DFT results

1. phenacite-type Ge3N4, +1% biaxial strain in the (0001) plane: GGA-PBE calculated E_g^dir 1.517 eV
2. Au2In6Pb in P-3m1: GGA-PBEsol electronic density of states near the Fermi level (within about 0.4 eV) 0.366 states/eV per atom
3. Bi2ScAlO6 in P4/mmm: LAK calculated bandgap 1.31 eV
4. PdGe in P6_3mc, on the lattice of PbGe: rev-vdW-DF2 minimum optical phonon frequency ω_min at the Γ point (imaginary modes negative) -44.16 1/cm
5. In2AlPSb2 in P3m1, on the lattice of In2GaPSb2: PET-OMAD-S (machine-learned potential) minimum optical phonon frequency ω_min at the Γ point (imaginary modes negative) 36.86 1/cm
6. InAuPdSn in P3m1: GGA-PBEsol formation energy per atom -0.37 eV per atom
7. ordered In0.75Ga0.25Sb0.5As0.5 in P-4m2: r²SCAN minimum optical phonon frequency ω_min at the Γ point (imaginary modes negative) 28.90 1/cm
8. SrZrO2Br2 in P4mm: PBE+D3(BJ) minimum optical phonon frequency ω_min at the Γ point (imaginary modes negative) -52.94 1/cm
9. Bi2OSeCl2 in P-4m2: GGA-PBEsol mass per unit volume 7.180 g/cm3, average nearest-neighbor distance 2.828 Å, a 4.271 Å, c 7.402 Å, Se-site bond length averaged over the 4 nearest neighbours 2.635 Å
10. ordered In0.4Ga0.4Al0.2P in C2, C2 order: PET-OMat-S+D3(BJ) (machine-learned potential) average volume per atom 22.2 Å^3/atom
11. Ag2Cd in I4/mmm, -1.5% biaxial strain in the (001) plane: r²SCAN electronic density of states near the Fermi level (within about 0.2 eV) 0.277 states/eV per atom
12. α-Fe: GGA-PBEsol average volume per atom 11.0 Å^3/atom; vs expt.: volume = 11.84 Å³/atom (diffraction)
13. Ti3Se2O4 in C2, -1.5% biaxial strain in the (001) plane: PET-OMat-S (machine-learned potential) average volume per atom 25.1 Å^3/atom
14. MoTe2, isolated sheet: SCAN average in-plane Young's modulus Y_2D 82.32 N/m
15. GaAl2N3 in Immm: SevenNet-l3i5 (machine-learned potential) average volume per atom 8.8 Å^3/atom
16. Al3PAs2 in P3m1: HSE calculated E_g^dir 2.862 eV